{"compound": "argyrodite Ag8GeS6", "method": "optB88-vdW", "remark": "it relaxed far from the starting structure", "average volume per atom [Å³/atom]": 20.4, "experiment": "volume = 19.99 Å³/atom (diffraction)"}
{"compound": "CsCl-type ScAl", "method": "r²SCANh", "average volume per atom [Å³/atom]": 19.1}
{"compound": "Nb4AlC3", "space_group": "P6_3/mmc, no. 194", "method": "BEEF-vdW", "average volume per atom [Å³/atom]": 13.0}
{"compound": "hexagonal PtPb", "method": "revPBE", "average volume per atom [Å³/atom]": 23.6, "experiment": "volume = 21.49 Å³/atom (diffraction)"}
{"compound": "rock-salt MgS", "space_group": "Fm-3m", "method": "DFT (r2SCAN)", "average volume per atom [Å³/atom]": 17.6, "experiment": "volume = 17.61 Å³/atom (diffraction)"}
{"compound": "MgO", "space_group": "Fm-3m", "method": "revPBE+D3", "average volume per atom [Å³/atom]": 9.2, "experiment": "volume = 9.34 Å³/atom (300 K, diffraction)"}
{"compound": "D023 zirconium trialuminide", "space_group": "I4/mmm, no. 139", "method": "MACE-MPA-0 (a learned potential that was trained on PBE), at its own relaxed structure and not DFT's", "average volume per atom [Å³/atom]": 17.2, "experiment": "volume = 17.28 Å³/atom (diffraction)"}
{"compound": "LuCo3B2", "space_group": "P6/mmm, no. 191", "method": "r²SCAN+D4", "average volume per atom [Å³/atom]": 10.3, "experiment": "volume = 10.77 Å³/atom (diffraction)"}
{"compound": "quartz-type gallium orthoarsenate", "method": "BEEF-vdW", "average volume per atom [Å³/atom]": 14.7, "experiment": "volume = 13.63 Å³/atom (293 K, diffraction)"}
{"compound": "Ni2VGa", "space_group": "Fm-3m, no. 225", "method": "r²SCAN+rVV10", "average volume per atom [Å³/atom]": 11.7, "experiment": "volume = 12.23 Å³/atom (diffraction)"}
{"compound": "lithium perchlorate (LiClO4)", "space_group": "Pnma, no. 62", "method": "RPBE", "average volume per atom [Å³/atom]": 14.1, "experiment": "volume = 11.91 Å³/atom (173 K, diffraction)"}
{"compound": "diamond cubic Si", "space_group": "Fd-3m", "method": "rev-vdW-DF2", "average volume per atom [Å³/atom]": 20.3, "experiment": "volume = 20.02 Å³/atom (298 K, diffraction)"}
{"compound": "alpha-indium(I) chloride", "space_group": "P2_13, no. 198", "method": "PET-MAD (a learned potential that was trained on r²SCAN), at its own relaxed structure and not DFT's", "average volume per atom [Å³/atom]": 29.2, "experiment": "volume = 29.56 Å³/atom (diffraction)"}
{"compound": "Sr2(VO)3(SeO3)5", "space_group": "Pnma", "method": "revPBE+D3", "average volume per atom [Å³/atom]": 14.5, "experiment": "volume = 14.57 Å³/atom (293 K, diffraction)"}
{"compound": "dicalcium nitride (Ca2N)", "space_group": "R-3m, no. 166", "method": "BLYP", "average volume per atom [Å³/atom]": 24.6, "experiment": "volume = 24.02 Å³/atom (298 K, diffraction)"}
{"compound": "EuCdGeSe4", "space_group": "Ama2, no. 40", "method": "rVV10", "average volume per atom [Å³/atom]": 27.9}